{"compound": "Na5CuO2S", "space_group": "P4/mmm, No. 123", "method": "HSE06", "calculated largest energy gap near the Fermi level [eV]": 3.155, "calculated electronic gap between occupied and empty levels [eV]": 3.155}
{"compound": "SrCo2C2", "space_group": "I4/mmm, No. 139", "system": "Mn at the Co position (Mn_Co), on 1 of 10 sublattice sites", "method": "PBEsol", "substitution energy [eV]": -0.4}
{"compound": "La2Rh2Pd", "space_group": "Immm, No. 71", "method": "r2SCAN", "formation energy [eV per atom]": -0.8}
{"compound": "TaNbNi", "space_group": "Fddd", "system": "(010) surface, 4.2 Å film", "method": "PBEsol", "density of states N(E) averaged over approximately EF ± 0.2 eV [states/eV per atom]": 1.408}
{"compound": "Heusler MnCu2In", "system": "(110) face, 6.5 Å thick layer", "method": "HSE06", "spin polarization around the Fermi energy [%]": -3.64, "largest atomic spin magnetic moment [μ_B]": 4.521}
{"compound": "Zr2TiAu", "space_group": "P4/mmm, No. 123", "method": "EAM (force field)", "modulus of rigidity (Hill average) [GPa]": 27.15, "Young's modulus (Voigt–Reuss–Hill average) [GPa]": 75.57, "stiffness matrix element C11 [GPa]": 166.0, "stiffness matrix element C12 [GPa]": 78.09, "stiffness matrix element C13 [GPa]": 109.0, "stiffness matrix element C33 [GPa]": 125.9}
{"compound": "TiSn2Pt2Se10", "space_group": "C2/m", "method": "rev-vdW-DF2", "remark": "doubtful: it includes the strain energy of another functional's geometry", "formation energy [eV per atom]": -0.5}
{"compound": "Sc4CNO2", "space_group": "I4/mmm, No. 139", "system": "(100) face, 9.0 Å thick layer", "method": "MS1", "remark": "doubtful: it includes the strain energy of another functional's geometry", "γ_surf [J/m2]": 1.1}
{"compound": "TaP", "space_group": "I41md", "system": "Sn substituting for Ta, 1 in 18", "method": "r²SCAN-L", "remark": "doubtful: it includes the strain energy of another functional's geometry", "substitution energy [eV]": 4.6}
{"compound": "Mo3B2", "space_group": "P4/mbm, No. 127", "method": "r2SCAN", "a-axis length [angstrom]": 6.013, "length of lattice vector c [angstrom]": 3.154, "experimental value": "a = 6, c = 3.15 Å (U3Si2 type)"}
{"compound": "Ca2PtPdSn4", "space_group": "Amm2, No. 38", "system": "neutral Pt vacancy defect (Vac_Pt), supercell size: 32 atoms", "method": "r2SCAN", "average nearest-neighbor outward relaxation at the defect site [angstrom]": -0.054, "maximum displacement of a host atom from its unrelaxed position [angstrom]": 0.113}
{"compound": "Ti2Ru2NiAl", "space_group": "P3m1, No. 156", "system": "neutral Ru vacancy defect (Vac_Ru) (next to 3 Al, 3 Ni, 3 Ru and 5 Ti), supercell size: 36 atoms", "method": "HSE06", "density of states N(E) averaged over approximately EF ± 0.4 eV [states/eV per atom]": 0.530}
{"compound": "RhCu2Al3", "space_group": "P-3m1, No. 164", "system": "neutral N in an interstitial position (N_i), 36-atom supercell, referenced to the pure elements", "method": "PBEsol", "energy of formation [eV]": 0.8}
{"compound": "MgFe2", "space_group": "P63/mmc, No. 194", "method": "PET-OMat-S (machine-learned potential)", "remark": "without LO-TO splitting", "highest optical phonon frequency at Γ [cm-1]": 299}
{"compound": "Th3N4", "space_group": "R-3m, No. 166", "system": "neutral Th vacancy defect (Vac_Th) (6-fold site), 28-atom host supercell, N-rich regime", "method": "PBEsol", "energy of formation [eV]": 5.6}
{"compound": "MnCo4Ni4", "space_group": "I4/mmm, No. 139", "system": "(100) face, 3.7 Å thick layer", "method": "HSE12", "remark": "doubtful", "magnetic moment [μB/atom]": 1.8}
{"compound": "Au2Zn3Sn2", "space_group": "P63/mmc, No. 194", "system": "Cd at the Au position (Cd_Au) (11-fold site), on 1 of 12 sublattice sites", "method": "PET-OMAD-S (machine-learned potential)", "substitution energy [eV]": 1.1}
{"compound": "Ni2CuIn2", "space_group": "P-3m1, No. 164", "system": "(10-10) face, 7.1 Å thick layer", "method": "N12", "WF [eV]": 4.0}
{"compound": "Cd2ZnSSe2", "space_group": "P3m1, No. 156", "system": "(11-20) face, 4.1 Å thick layer", "method": "HSE06", "ionization energy [eV]": 6.5}
{"compound": "ZrGe3", "space_group": "Cmcm", "system": "(001) surface, 11.5 Å film", "method": "PBEsol+D3(BJ)", "WF [eV]": 4.4}
{"compound": "MgCuInTe3", "space_group": "Cm, No. 8", "system": "(010) face, 6.6 Å thick layer", "method": "r2SCAN", "calculated lowest direct bandgap [eV]": 1.130}
{"compound": "NbMoN2", "space_group": "P63/mmc", "system": "(11-20) surface, 7.2 Å film", "method": "LDA", "density of states N(E) averaged over approximately EF ± 0.2 eV [states/eV per atom]": 0.616}
{"compound": "L12 MnPt3", "space_group": "Pm-3m", "method": "TM", "density of states N(E) averaged over approximately EF ± 0.4 eV [states/eV per atom]": 0.786, "spin polarization around the Fermi energy [%]": 27.07, "largest atomic spin magnetic moment [μ_B]": 3.834, "experimental value": "ordered moment = 3.6 μB (for Mn, 77 K, neutron diffraction with magnetization)"}
{"compound": "hexagonal Ni3In", "system": "W at the Ni position (W_Ni), on 1 of 18 sublattice sites", "method": "HSE06", "remark": "doubtful", "substitution energy [eV]": 0.8}